DFT results

DFT-r2SCAN predicts that Ba₂Sb₂O₇ [Imma, No. 74] has a volume of 15 Å³ per atom.
r2SCAN+rVV10 predicts that BaPbBiTaO₆ [Cm, No. 8] has a volume of 15 Å³ per atom.
DFT-PBEsol predicts that zinc-blende ZnSe [F-43m] has a volume of 22 Å³ per atom. Experimentally, ZnSe (F-43m) has a volume of 22.55 Å³/atom (diffraction).
DFT-HSE06 gives SnSe2O6 [P21/c] (-1.2% biaxial strain in the (100) plane) a volume of 15 Å³ per atom.
DFT-HSE06 predicts that Nb₁₀MnRe [I4/mmm, No. 139] has a volume of 17 Å³ per atom.
PET-OMat-S (machine-learned potential) predicts that InGa₃AlAs₅ [Imm2, No. 44] has a volume of 25 Å³ per atom.
DFT-r2SCAN predicts that Al3Ga5P3As4Sb [Pm] has a volume of 23 Å³ per atom.
DFT-r2SCAN predicts that Ti2ZrVGe2 [P-4m2] has a volume of 17 Å³ per atom.
DFT-HSE06 predicts that MgHg₂Zn₃S₆ [P3m1, No. 156] (pressure: 2 GPa) has a volume of 22 Å³ per atom.
rVV10 gives silver tetrachloroaurate [C2/c, No. 15] (under biaxial strain of +1% in the (001) plane) a volume of 25 Å³ per atom. Experiment gives unstrained AgAuCl4 (C2/c) a volume of 24.88 Å³/atom (diffraction).
DFT-HSE06 gives A15 Ta₃Au ([001] axis strained uniaxially by -0.5%) a volume of 18 Å³ per atom. When unstrained Ta3Au (Pm-3n) is measured, the volume is 17.78 Å³/atom (diffraction).
PET-MAD-S 1.6 (machine-learned potential) gives Ta3C2 [P-3m1] a volume of 13 Å³ per atom.
PET-OMat-S (machine-learned potential) predicts that Ni₃Ga [Pm-3m, No. 221] has a volume of 11 Å³ per atom.
DFT-PBEsol predicts that Ba₂HfTaO₆ [Fm-3m, No. 225] has a volume of 14 Å³ per atom.
PET-OMAD-S (machine-learned potential) predicts that Y2ZrN3 [P-3m1] (at 8 GPa) has a volume of 13 Å³ per atom.
GAM gives W₃Ta [Pmm2, No. 25] a volume of 17 Å³ per atom.